Formula; Symmetry; Case; Theory; Remark; Result; experimental value
V5S8; No. 12; -; LDA; doubtful: the moment doesn't fit the electron count, so bands are partly filled on this k-mesh; largest spin moment on one atom 1.936 μB; ordered moment 1.5 μB (for V, neutron diffraction)
BiRuPb2O6; -; (001) film, about 8 Å thick, orientation given in the ordered crystal's axes, with barium in place of the outermost lead; HISS; -; largest spin moment on one atom 1.774 μB; -
Tm2Ba3O5Cl2; No. 139; -; r²SCAN; -; largest spin moment on one atom 1.919 μB; -
V3BaO8; No. 11; -; PBEsol; -; largest spin moment on one atom 0.567 μB; -
VRu4Ge3; I4/mmm; (100) surface, 10.6 Å film; HSE06; -; largest spin moment on one atom 1.333 μB; -
(101)-oriented RuCeAsO surface; No. 129; 3.6 Å thick layer; PBEsol; -; largest spin moment on one atom 0.000 μB; -
Cs2RuCl6; Fm-3m; (110) surface, 3.6 Å film; PBEsol; -; largest spin moment on one atom 1.318 μB; -
Ca6ZrSe8; Fm-3m; neutral Ca interstitial, 30-atom cell; LDA; -; largest spin moment on one atom 0.000 μB; -
GaInFeO4; No. 74; -; HSE12s; -; largest spin moment on one atom 3.652 μB; -
Y2NiF8; C2/m; (110) surface, 11.0 Å film; r2SCAN+rVV10; -; largest spin moment on one atom 1.749 μB; -
(001)-oriented VBa2O4 surface; No. 139; 19.9 Å thick layer; PBEsol+U+SOC; -; "largest spin moment on one atom 0.992 μB; largest orbital moment on one atom, in size 0.028 μB"; -
TaCa2Na3O6; No. 70; Cl_O (site 1 of 2), 1 of 12 replaced; LDA; doubtful: differences from other cells or methods may come from unequal k-meshes, smearings or other settings; largest spin moment on one atom 0.494 μB; -